Simulation summary

## Al, (111) film, about 12 Å thick, with Cu for the outermost Al
GGA-PBE results
vacuum work function: 4.64 eV

## VNbCN [#156]
GGA-PBEsol results
B_0: 312 GPa

## CeNiAs [#194]
SevenNet-0 (machine-learned potential) results
mean atomic volume: 19.4 Å3/atom

## Ge2Si [#156], V_Si^{0} center (site 2 of 2), +4.5% biaxial strain in the (0001) plane (cubic {111}), 24-atom supercell
GGA-PBE results
calculated energy of the lowest unoccupied state relative to the highest occupied state: 0.000 eV

## zinc-blende SnGe, (110) face, 8.8 Å thick hydrogen-passivated film
GGA-PBE results
calculated bandgap: 0.54 eV

## Sc5GaN6 [#123], Ca_Sc center (site 2 of 3), 1/20 substitution
GGA-PBEsol results
remark: doubtful
energy of substitution: 3.40 eV

## B2NP [#160], Ge_P center, 1/7 substitution
GGA-PBE results
remark: doubtful: it includes the strain energy of another functional's geometry
energy of substitution: 2.93 eV

## MgZn2Te3 [P3m1], (11-20) surface, 8.7 Å film
LDA results
remark: doubtful: it includes the strain energy of another functional's geometry
γ_surf: 0.39 J/m2

## MgZnO2 [R-3m], neutral H interstitial, 28-atom cell, from the pure elements
GGA-PBE results
remark: doubtful: it includes the strain energy of another functional's geometry
E_form: 3.05 eV

## Nb2AlC MAX phase, (10-10) face, 8.1 Å slab
r²SCAN results
density of states N(E) averaged over approximately E_F ± 0.2 eV: 0.607 states/eV per atom

## Sn3S2Se4 [#146], two-dimensional (2D) nanosheet, 1 ML
PBE+D3 results
remark: doubtful
IP: 6.24 eV

## Ta3Ge2Si4 [#5], (001) face, 13.3 Å slab
r2SCAN+rVV10 results
density of states N(E) averaged over approximately E_F ± 0.2 eV: 0.614 states/eV per atom

## CoCu [#187], (11-20) face, 4.9 Å slab
GGA-PBE results
density of states N(E) averaged over approximately E_F ± 0.2 eV: 1.064 states/eV per atom
near-E_F spin polarization: -68.70 %
largest atomic spin magnetic moment: 1.803 μ_B

## CuHf2Sb3 [#115]
GGA-PBE results
a-axis length: 3.922 Å
length of lattice vector c: 8.569 Å
expt.: a = 3.922, c = 8.595 Å (diffraction)

## In2GaAs3 [I-4m2], neutral Ga vacancy, 30-atom cell, from the pure elements
PBE+D3(BJ) results
remark: doubtful: it includes the strain energy of another functional's geometry
E_form: 2.79 eV

## NbWS4 [P-6m2]
optB86b-vdW results
density of states N(E) averaged over approximately E_F ± 0.4 eV: 0.363 states/eV per atom

## In2AlGaSe4, sheet
GGA-PBE results
remark: doubtful
IP: 5.87 eV

## InSb3Te6, two-dimensional (2D) nanosheet
GGA-PBE results
remark: doubtful
electron affinity (EA): 4.48 eV

## Ta2Sn2Se3S5, two-dimensional (2D) nanosheet
GGA-PBEsol results
density of states N(E) averaged over approximately E_F ± 0.4 eV: 0.315 states/eV per atom
mixing enthalpy ΔH_mix with respect to TaSnS4 and TaSnSe4 in the same 2D structure: -7.057 meV atom⁻¹

## brookite TiO2 [Pbca], (010) surface, 4.6 Å film
r²SCAN results
electron affinity (EA): 4.71 eV
expt.: TiO2 (phase not stated): electron affinity = 4.1 eV (from conduction band minimum versus vacuum)

## TiSnS3Se [P3m1], neutral S vacancy (site 2 of 3), 24-atom cell, from the pure elements
PET-OMAD-S+D3(BJ) (machine-learned potential) results
E_form: 2.03 eV

## ilmenite TiFeO3 [R-3]
HSE results
largest atomic spin magnetic moment: 3.439 μ_B
expt.: ordered moment = 4 μB (ilmenite, for Fe)

## SiSbAsO7 [#173]
GGA-PBE results
remark: doubtful: the cell and its end members may not have kept one structure
ΔE_mix vs. P63/m SiSb2O7 and P63/m SiAs2O7: 14.58 meV atom⁻¹

## HfVS4 [#10]
optB88-vdW results
density of states N(E) averaged over approximately E_F ± 0.2 eV: 0.474 states/eV per atom
near-E_F spin polarization: 84.78 %
largest atomic spin magnetic moment: 1.028 μ_B